Calculated properties

Task: estimate the PBEsol result for the (010) surface of CSi4 (space group C2/m) (5.2 Å film).
Answer: average DOS within approximately ±0.2 eV of the Fermi level 0.294 states/eV per atom

Task: estimate the PBE result for a substitutional cobalt impurity at the nickel site (Co_Ni) (next to 6 Ni and 6 Ru) in Ru₃FeNi₄ (space group R3̄m, no. 166) (x_Co = 6.25%).
Answer: average DOS within approximately ±0.4 eV of the Fermi level 1.419 states/eV per atom, spin polarization near EF -12.98 %, total spin moment per cell 18.84 μB and maximum spin magnetic moment on a single atom 2.601 μB

Task: estimate the PBEsol result for the (112̄0) surface plane of Ca₂NCl (calcium nitride chloride) (space group R3̄m, no. 166) (7.2 Å slab).
Answer: ionization potential (IP) 2.9 eV

Q: What does r2SCAN give for SbTiO₃ (space group R3m, no. 160)?
A: The net magnetic moment μ is 0.2 μB/atom.

Q: What does PBE+D3(BJ) give for a neutral Nb vacancy in NbSe2 (space group P63/mmc) (24-atom cell)?
A: The average DOS within approximately ±0.4 eV of the Fermi level is 0.604 states/eV per atom.

Task: estimate the PBEsol result for LaCrGe3 (space group P63/mmc).
Answer: net magnetic moment μ 0.2 μB/atom
Experimentally, it has a saturation moment per atom of 0.25 μB (hexagonal).

Task: estimate the SCAN result for rocksalt caesium chloride(001) (space group Fm3̄m, no. 225) (13.8 Å slab).
Answer: electron affinity (EA) 0.7 eV

Task: estimate the PBE result for a substitutional antimony impurity at the selenium site (Sb_Se) (next to 3 Nb) in WNbS₂Se₂ (space group P3m1, no. 156) (sublattice concentration 1/8) (remark: doubtful: it includes the strain energy of another functional's geometry).
Answer: substitution energy E_sub 1.5 eV

Q: What does LDA give for Be3MnCoZn3 (space group P-4m2)?
A: The net magnetic moment μ is 0.2 μB/atom.

Q: What does rev-vdW-DF2 give for MoTaS₂Se₂ (space group P6̄m2, no. 187) (at a (0001) biaxial strain of -3%, indices referred to the ordered structure's axes) (remark: doubtful)?
A: The average DOS within approximately ±0.4 eV of the Fermi level is 0.451 states/eV per atom.

Task: estimate the HSEsol result for chalcopyrite-type zinc tin antimonide(110) (8.9 Å slab).
Answer: theoretical band gap Eg 0.6 eV
In the lab, bulk ZnSnSb2 (I-42d) shows a band gap of 0.4 eV.

Q: What does PBE give for beta-quartz germanium oxide (remark: doubtful: it includes the strain energy of another functional's geometry)?
A: The formation enthalpy is -1.5 eV per atom.
In the lab, GeO2 (phase not stated) shows a formation enthalpy of -2.004 eV/atom (298 K).

Q: What does LDA give for a substitutional tantalum impurity at the niobium site (Ta_Nb) in MoNbS₄ (space group Cm, no. 8) (x_Ta = 16.7%) (remark: doubtful)?
A: The average DOS within approximately ±0.4 eV of the Fermi level is 0.436 states/eV per atom.

Q: What does PBEsol give for a substitutional cadmium impurity at the aluminum site (Cd_Al) in 3R-copper(I) aluminate (sublattice concentration 1/7)?
A: The substitution energy E_sub is 6.4 eV.

Task: estimate the PBEsol result for a substitutional rubidium impurity at the cesium site (Rb_Cs) in hexagonal cesium magnesium trichloride (space group P6₃/mmc, no. 194) (sublattice concentration 1/6) (remark: doubtful: it includes the strain energy of another functional's geometry).
Answer: substitution energy E_sub 0.2 eV

Q: What does PBE give for a substitutional molybdenum impurity at the antimony site (Mo_Sb) (site 3 of 3) in BiSbTe₂ (space group P3m1, no. 156) (sublattice concentration 1/9)?
A: The maximum spin magnetic moment on a single atom is 2.241 μB.

Q: What does r2SCAN give for a thin film exposing the (100) face of TiSi (titanium monosilicide) (roughly 11 Å in thickness, outermost Ti sites occupied by Zr) (remark: doubtful)?
A: The average DOS within approximately ±0.2 eV of the Fermi level is 0.495 states/eV per atom.

Q: What does PBE give for the (112̄0) surface plane of FePd (iron palladium) (space group R3̄m, no. 166) (6.8 Å slab)?
A: The net magnetic moment μ is 1.7 μB/atom.

Q: What does PBEsol give for a substitutional gallium impurity at the germanium site (Ga_Ge) (next to 3 Ge and 1 Si) in Ge₂Si (space group Pmn2₁, no. 31) (sublattice concentration 1/16) (remark: doubtful: it includes the strain energy of another functional's geometry)?
A: The substitution energy E_sub is 0.3 eV.

Q: What does LDA give for a neutral phosphorus vacancy (V_P) (site 3 of 3) in AlGaPAs (space group Pmm2, no. 25) (24-atom cell, chemical potentials of the pure elements) (remark: doubtful: it includes the strain energy of another functional's geometry)?
A: The formation energy is 3.6 eV.

Q: What does optB88-vdW give for a neutral oxygen vacancy (V_O) in GeO (germanium(II) oxide) (space group P4/nmm, no. 129) (germanium-rich, 32 atoms/cell) (remark: doubtful: the cell's symmetry or starting geometry may have kept it from a lower structure)?
A: The formation energy is 1.6 eV.

Q: What does vdW-DF-cx give for a neutral calcium self-interstitial (Caᵢ) in CaSr₄Cl₁₀ (space group Immm, no. 71) (30-site supercell) (remark: doubtful: a missing or small moment may come from starting with too little spin, or none)?
A: The total spin moment per cell is 0.000 μB and the maximum spin magnetic moment on a single atom is 0.000 μB.

Q: What does r2SCAN give for chi-Co₃W(0001) (8.2 Å slab)?
A: The net magnetic moment μ is 0.5 μB/atom.

Q: What does PBEsol give for Sb₂Y₃Al₃N₈ (space group Pm, no. 6) (remark: doubtful: it includes the strain energy of another functional's geometry)?
A: The formation enthalpy is -1.1 eV per atom.

Q: What does PET-MAD-S 1.6 (machine-learned potential) give for Ga₄SbAs₃ (space group P4̄3m, no. 215)?
A: The transverse acoustic velocity vT in polycrystalline form is 2.668 km/s and the θD from the mean sound velocity is 304.0 K.

Q: What does SCAN give for Al₄GaSb₅(100) (space group Imm2, no. 44) (8.7 Å slab)?
A: The electron affinity (EA) is 4.1 eV.

Q: What does PBEsol give for NaKTe(001) (space group Pnma, no. 62) (18.5 Å slab)?
A: The electron affinity (EA) is 1.7 eV.

Task: estimate the r2SCAN result for a neutral O vacancy in a sheet of H2CdO2 (35-atom cell).
Answer: height difference Δz between the highest and lowest atoms 4.189 angstrom, avg. 1NN radial relaxation around the defect (+ outward, − inward) -1.219 angstrom and max. displacement of host atoms 1.219 angstrom

Task: estimate the PBE result for a substitutional aluminum impurity at the germanium site (Al_Ge) (site 2 of 3) in Ge₃Si₃N₈ (space group Pm, no. 6) (sublattice concentration 1/6).
Answer: lattice parameter a 7.877 angstrom, unit cell dimension b 3.010 angstrom, unit cell dimension c 7.907 angstrom, mean dopant–neighbour distance over the 4 closest atoms 1.846 angstrom and relative change in mean atomic volume 0.216 %

Q: What does PBE+D3 give for a substitutional nitrogen impurity at the carbon site (N_C) (site 1 of 5) in SnC (tin monocarbide) (space group P3m1, no. 156) (x_N = 20%) (remark: doubtful)?
A: The total spin moment per cell is 0.025 μB and the maximum spin magnetic moment on a single atom is 0.006 μB.

Q: What does PET-MAD-S 1.6 (machine-learned potential) give for Co₂VTiSi₂(100) (space group Pmn2₁, no. 31) (5.4 Å slab)?
A: The surface energy per unit area is 2.9 J/m2.

Q: What does PBEsol give for a neutral silver vacancy (V_Ag) (site 2 of 8) in Ag₂Au (space group Cm, no. 8) (36-site supercell)?
A: The avg. 1NN radial relaxation around the defect (+ outward, − inward) is -0.034 angstrom and the max. displacement of host atoms is 0.063 angstrom.